| crystal | symmetry | case | method | result | observed |
|---|---|---|---|---|---|
| GaAl₂Li₃O₆ | C2/m, no. 12 | - | r²SCAN | unit-cell edge length a 4.911 angstrom; cell parameter along the b axis 8.507 angstrom; unit-cell parameter c 5.025 angstrom; calculated density 4.024 g/cm3; average nearest-neighbor distance 1.961 angstrom; angle β between the conventional lattice vectors a and c 109.0 ° | - |
| FeNi | - | (001)-oriented film, about 9 Å thick ({110} on the underlying cubic axes) | GGA-PBE | unit-cell edge length a 5.025 angstrom; cell parameter along the b axis 7.233 angstrom; average nearest-neighbor distance 2.426 angstrom; geometric thickness (center to center of the outermost atoms) 7.341 angstrom | - |
| KI (potassium iodide) | Immm, no. 71 | under -2.25% of biaxial strain in the (110) plane | GGA-PBEsol | unit-cell edge length a 4.849 angstrom; cell parameter along the b axis 5.026 angstrom; unit-cell parameter c 6.857 angstrom | - |
| ordered Zr₀.₅Hf₀.₅N | P4/mmm, no. 123 | - | GGA-PBEsol | unit-cell edge length a 3.200 angstrom; unit-cell parameter c 4.530 angstrom; calculated density 10.66 g/cm3; average nearest-neighbor distance 2.263 angstrom; shortest interatomic contact 2.263 angstrom | - |
| BiScO₃ | R3c, no. 161 | Sn-for-Sc substitution, 1 in 6 | GGA-PBEsol | unit-cell edge length a 5.741 angstrom; unit-cell parameter c 14.29 angstrom; mean dopant–neighbour distance over the 6 closest atoms 2.096 angstrom; volumetric strain based on volume per atom 0.620 % | - |
| ZrPb₂GeO₆ | I4mm, no. 107 | N-for-O substitution (site 3 of 3), 8.33% N | GGA-PBEsol | unit-cell edge length a 5.608 angstrom; unit-cell parameter c 8.099 angstrom; mean dopant–neighbour distance over the 2 closest atoms 2.066 angstrom; volumetric strain based on volume per atom 0.814 % | - |
| sinoite (disilicon dinitride oxide) | - | - | LDA | unit-cell edge length a 8.887 angstrom; cell parameter along the b axis 5.495 angstrom; unit-cell parameter c 4.845 angstrom; calculated density 2.813 g/cm3; average nearest-neighbor distance 1.662 angstrom; shortest interatomic contact 1.625 angstrom | a = 8.843, b = 5.473, c = 4.835 Å (on the paper's own axes), density 2.8 g/cm³ (theoretical (fully dense) density) |
| B1 indium nitride | - | Si-for-N substitution, 12.5% Si | r²SCAN | unit-cell edge length a 4.810 angstrom; mean dopant–neighbour distance over the 6 closest atoms 2.505 angstrom; volumetric strain based on volume per atom 9.824 % | - |
| NbTaLi₂O₆ | R3, no. 146 | Mo-for-Nb substitution, 1 in 4 | GGA-PBE | unit-cell edge length a 5.182 angstrom; unit-cell parameter c 13.93 angstrom; mean dopant–neighbour distance over the 6 closest atoms 1.981 angstrom; volumetric strain based on volume per atom -0.469 % | - |
| ordered GeS₀.₂₅Te₀.₇₅ | Pm, no. 6 | - | r²SCAN | unit-cell edge length a 4.392 angstrom; cell parameter along the b axis 4.088 angstrom; unit-cell parameter c 12.07 angstrom | - |
| HgSbS3 | P-1 | - | PBE+D3(BJ) | unit-cell edge length a 6.471 angstrom; cell parameter along the b axis 6.522 angstrom; unit-cell parameter c 7.637 angstrom; calculated density 5.436 g/cm3; average nearest-neighbor distance 2.393 angstrom; average layer spacing d_avg 6.922 angstrom | - |
| In2PSb | P3m1 | Hg substituting for In (next to 1 P and 3 Sb), 1 in 18 | GGA-PBEsol | unit-cell edge length a 4.341 angstrom; unit-cell parameter c 7.269 angstrom; mean dopant–neighbour distance over the 4 closest atoms 2.683 angstrom; volumetric strain based on volume per atom -0.498 % | - |
| Ga₂InAlN₂As₂ | Pmm2, no. 25 | - | GGA-PBEsol | unit-cell edge length a 3.583 angstrom; cell parameter along the b axis 3.687 angstrom; unit-cell parameter c 20.92 angstrom | - |
| Au₃Be₄Cd | R3, no. 146 | Zn-for-Be substitution (13-fold site), 6.25% Zn | r²SCAN | unit-cell edge length a 6.595 angstrom; unit-cell parameter c 8.629 angstrom; mean dopant–neighbour distance over the 13 closest atoms 2.838 angstrom; volumetric strain based on volume per atom 1.763 % | - |
| hcp Gd | P63/mmc | - | GGA-PBE | unit-cell edge length a 3.644 angstrom; unit-cell parameter c 5.828 angstrom; calculated density 7.792 g/cm3; average nearest-neighbor distance 3.594 angstrom; shortest interatomic contact 3.594 angstrom | a = 3.636, c = 5.782 Å (hcp), density 7.9 g/cm³ (hexagonal, single crystal, 298 K) |
| rock-salt rubidium fluoride | - | Cs-for-Rb substitution, 1 in 16 | GGA-PBE | unit-cell edge length a 5.769 angstrom; mean dopant–neighbour distance over the 6 closest atoms 2.963 angstrom; volumetric strain based on volume per atom 1.373 % | - |
| Sn₄Ni₄AuAg | Pm, no. 6 | - | LDA | unit-cell edge length a 5.240 angstrom; cell parameter along the b axis 4.213 angstrom; unit-cell parameter c 7.311 angstrom; angle β between the conventional lattice vectors a and c 90.04 ° | - |
| Mo₂Nb₂Ge₃Si₅ | Amm2, no. 38 | - | r²SCAN | unit-cell edge length a 9.273 angstrom; cell parameter along the b axis 4.645 angstrom; unit-cell parameter c 8.136 angstrom | - |
| Mg2SnSiN4 | I-4 | - | LDA | unit-cell edge length a 4.670 angstrom; unit-cell parameter c 8.757 angstrom | - |
| Zr₃GeO₈ | I4̄2m, no. 121 | - | GGA-PBE | unit-cell edge length a 5.039 angstrom; unit-cell parameter c 10.56 angstrom | a = 5.005, c = 10.452 Å (diffraction) |
| CuPt-ordered Ga₀.₅Al₀.₅As | R3m, no. 160 | Hg-for-Ga substitution, 1 in 7 | r²SCAN | unit-cell edge length a 4.027 angstrom; unit-cell parameter c 19.76 angstrom; mean dopant–neighbour distance over the 4 closest atoms 2.606 angstrom; volumetric strain based on volume per atom 1.396 % | - |
| ordered ZnS₀.₅Se₀.₅ | I4̄2m, no. 121 | - | GGA-PBEsol | unit-cell edge length a 5.494 angstrom; unit-cell parameter c 21.95 angstrom | - |
| MoNbN₂ | P6̄m2, no. 187 | C-for-N substitution (next to 3 Mo and 3 Nb), 6.25% C | GGA-PBEsol | unit-cell edge length a 2.902 angstrom; unit-cell parameter c 11.30 angstrom; mean dopant–neighbour distance over the 6 closest atoms 2.192 angstrom; volumetric strain based on volume per atom 0.207 % | - |
| Cd₃S₂Te | P3m1, no. 156 | Bi-for-Te substitution, under -3% of biaxial strain in the (0001) plane (on the ordered crystal's own axes), 1 in 4 | LDA | unit-cell edge length a 4.100 angstrom; unit-cell parameter c 10.80 angstrom; mean dopant–neighbour distance over the 4 closest atoms 2.768 angstrom; volumetric strain based on volume per atom 0.883 % | - |